Calculated properties

bcc elemental tantalum, at 20 GPa / spline MEAM (force field) / atomic volume: 16.8 Å³/atom; vs observed: Ta (Im-3m) at ambient pressure: volume 18.01 Å³/atom (diffraction)
rhombohedral YAlN2 (R-3m, rhombohedral) / PBEsol / atomic volume: 11.3 Å³/atom
monoclinic HfPtSe4 (P21/m, monoclinic) / LDA / atomic volume: 22.3 Å³/atom
tetragonal Hf2Rh (I4/mcm, tetragonal) / PET-MAD-S 1.6 (machine-learned potential) / atomic volume: 19.2 Å³/atom
tetragonal TaVCN (P4/mmm, tetragonal) / PBE / atomic volume: 10.1 Å³/atom
trigonal FeCoCu (P3m1, trigonal) / EAM (force field) / atomic volume: 11.6 Å³/atom
cubic ordered CuZnAs0.25P0.75 (P-43m, cubic) / MACE-MPA-0 (machine-learned potential) / atomic volume: 15.8 Å³/atom
monoclinic ordered MgSn0.5Si0.5N2 (C2, monoclinic), at 16 GPa / PBE / atomic volume: 11.4 Å³/atom
tetragonal ordered Hg0.2Cd0.8S0.8Se0.2 (I-4m2, tetragonal) / PET-OMAD-S (machine-learned potential) / atomic volume: 25.5 Å³/atom
monoclinic HfTi2VO8 (P2/m, monoclinic) / PBEsol / atomic volume: 10.7 Å³/atom
rhombohedral Hf2Mo2C3N (R3m, rhombohedral) / LDA / atomic volume: 10.8 Å³/atom
beta-quartz silicon(IV) oxide, +1.5% biaxial strain in the (10-10) plane / Tersoff (force field) / atomic volume: 14.5 Å³/atom; vs observed: unstrained SiO2 (P6222): volume 13.23 Å³/atom (diffraction)
SrMg4Ti (P-6m2) / SevenNet-l3i5 (machine-learned potential) / atomic volume: 26.7 Å³/atom
orthorhombic TaWMo2Si8 (Pmmm, orthorhombic), -0.75% biaxial strain in the (100) plane / r2SCAN / atomic volume: 13.5 Å³/atom
zinc orthosilicate-II / PBE / atomic volume: 11.8 Å³/atom; vs observed: Zn2SiO4 (R-3): volume 12.42 Å³/atom (diffraction)
orthorhombic Cu3AsP2Cl2 (Fmm2, orthorhombic), at 3 GPa / PET-OMAD-S (machine-learned potential) / atomic volume: 18.0 Å³/atom